DFT results

Within GGA-PBEsol, Au8AgSn2 (C2/m) is found to have a lattice constant a of 15.27 Å, a lattice constant b of 4.150 Å, a lattice constant c of 6.559 Å, a density of 15.88 g/cm³, a mean distance to the nearest neighbour of 2.880 Å and a β of the conventional cell of 104.9 °.
C₂H₈N₂ (P2₁/c, monoclinic) (P = 4 GPa) was studied in HSE06+D3, where its lattice constant a equals 4.656 Å, its lattice constant b equals 4.785 Å, its lattice constant c equals 6.659 Å, its density equals 1.419 g/cm³, its mean distance to the nearest neighbour equals 1.054 Å and its shortest distance from C to its first shell of neighbours equals 1.090 Å. Experimentally, C2H8N2 (P21/c) has a = 5.102, b = 7.197, c = 5.535 Å (274 K, X-ray diffraction, on the paper's own axes).
A sheet of Nb2S3Te (-1.6% uniaxial strain along a shortest lattice vector) was studied in r²SCAN, where its lattice constant a equals 3.383 Å, its lattice constant b equals 5.979 Å, its mean distance to the nearest neighbour equals 2.522 Å, its height between the outermost atoms equals 3.532 Å, its shortest distance from S to its first shell of neighbours equals 2.450 Å and its longest distance from S to its first shell of neighbours equals 2.502 Å.
Ni₃Mn₃Fe (R3m, rhombohedral) (uniaxial [0001] strain of +0.8%) was studied in r²SCAN, where its lattice constant a equals 2.438 Å, its lattice constant c equals 42.42 Å, its density equals 9.051 g/cm³, its mean distance to the nearest neighbour equals 2.399 Å, its shortest distance from Fe to its first shell of neighbours equals 2.356 Å and its longest distance from Fe to its first shell of neighbours equals 2.508 Å.
Mn₂Cd₂SSe₃ (P1, triclinic) was studied in r²SCAN, where its lattice constant a equals 4.182 Å, its lattice constant b equals 6.855 Å, its lattice constant c equals 7.277 Å, its density equals 4.805 g/cm³, its mean distance to the nearest neighbour equals 2.524 Å and its shortest distance from S to its first shell of neighbours equals 2.454 Å.
In5P3Sb2 (Imm2) (+1.5% biaxial strain in the (001) plane) was studied in r²SCAN, where its lattice constant a equals 4.420 Å, its lattice constant b equals 22.21 Å, its lattice constant c equals 6.027 Å, its density equals 5.112 g/cm³, its mean distance to the nearest neighbour equals 2.617 Å and its shortest distance from In to its first shell of neighbours equals 2.565 Å.
Ag₂TaHf₅ (P-4m2, tetragonal) (uniaxial [001] strain of -2.4%) was studied in r²SCAN, where its lattice constant a equals 5.464 Å, its lattice constant c equals 5.272 Å, its density equals 13.60 g/cm³, its mean distance to the nearest neighbour equals 2.754 Å, its shortest distance from Ta to its first shell of neighbours equals 2.636 Å and its longest distance from Ta to its first shell of neighbours equals 3.312 Å.
Pt₅TiP (P4/mmm, tetragonal) ((001) in-plane biaxial strain of +2%) was studied in r²SCAN, where its lattice constant a equals 4.015 Å, its lattice constant c equals 6.731 Å, its density equals 16.13 g/cm³, its mean distance to the nearest neighbour equals 2.559 Å, its shortest distance from Ti to its first shell of neighbours equals 2.782 Å and its longest distance from Ti to its first shell of neighbours equals 2.839 Å.
Mg₂Cd₅Te₇ (R3m, rhombohedral) (uniaxial [0001] strain of -0.8%) was studied in r²SCAN, where its lattice constant a equals 4.632 Å, its lattice constant c equals 78.43 Å, its density equals 5.142 g/cm³, its mean distance to the nearest neighbour equals 2.815 Å, its shortest distance from Cd to its first shell of neighbours equals 2.830 Å and its longest distance from Cd to its first shell of neighbours equals 2.839 Å.
Within r²SCAN, CrB-type NbB ((010) in-plane biaxial strain of +3%) is found to have a lattice constant a of 3.395 Å, a lattice constant b of 8.634 Å, a lattice constant c of 3.261 Å, a density of 7.205 g/cm³, a mean distance to the nearest neighbour of 2.192 Å and a shortest distance from Nb to its first shell of neighbours of 2.452 Å. Measurements on NbB (Cmcm) find a = 3.297, b = 8.722, c = 3.165 Å (on the paper's own axes). Measurements on unstrained NbB (Cmcm) find a density of 7.5 g/cm³ (theoretical (X-ray) density).
Within r²SCAN, VRbBr₃ (P6₃/mmc, hexagonal) is found to have a lattice constant a of 7.454 Å, a lattice constant c of 6.451 Å, a density of 4.024 g/cm³, a mean distance to the nearest neighbour of 2.861 Å, a shortest distance from V to its first shell of neighbours of 2.644 Å and a longest distance from V to its first shell of neighbours of 2.644 Å. Measurements on it find a = 7.408, c = 6.28 Å (diffraction).
PbRuO3 (Pnma) (at 4 GPa) was studied in GGA-PBEsol (remark: doubtful: the cell's symmetry or starting geometry may have kept it from a lower structure), where its lattice constant a equals 5.505 Å, its lattice constant b equals 7.665 Å, its lattice constant c equals 5.606 Å, its shortest distance from Pb to its first shell of neighbours equals 2.464 Å and its longest distance from Pb to its first shell of neighbours equals 2.487 Å.
Within r²SCAN, B1 CdO is found to have a lattice constant a of 4.706 Å, a density of 8.184 g/cm³, a mean distance to the nearest neighbour of 2.353 Å, a shortest distance from Cd to its first shell of neighbours of 2.353 Å and a longest distance from Cd to its first shell of neighbours of 2.353 Å. Measurements on it find a = 4.695 Å (cubic) and a density of 8.15 g/cm³ (293 K, crystalline).
Zr2WTi2C5 (R-3m) was studied in r²SCAN, where its lattice constant a equals 3.172 Å, its lattice constant c equals 77.75 Å, its density equals 7.678 g/cm³, its mean distance to the nearest neighbour equals 2.219 Å, its shortest distance from W to its first shell of neighbours equals 2.194 Å and its longest distance from W to its first shell of neighbours equals 2.200 Å.
MgCoGe (P4/nmm) was studied in GGA-PBEsol, where its lattice constant a equals 3.844 Å, its lattice constant c equals 6.114 Å, its density equals 5.730 g/cm³ and its mean distance to the nearest neighbour equals 2.488 Å. In the lab, it shows a = 3.896, c = 6.193 Å (X-ray diffraction).
Within r²SCAN+D3(BJ), CN₆O (Pnma, orthorhombic) (remark: doubtful: the pseudopotential, basis or grid may have caused an error) is found to have a lattice constant a of 5.370 Å, a lattice constant b of 5.508 Å, a lattice constant c of 13.84 Å and a density of 1.818 g/cm³. Experiment gives CN6O (Pnma) a = 5.431, b = 5.797, c = 13.8 Å (150 K, diffraction, on the paper's own axes).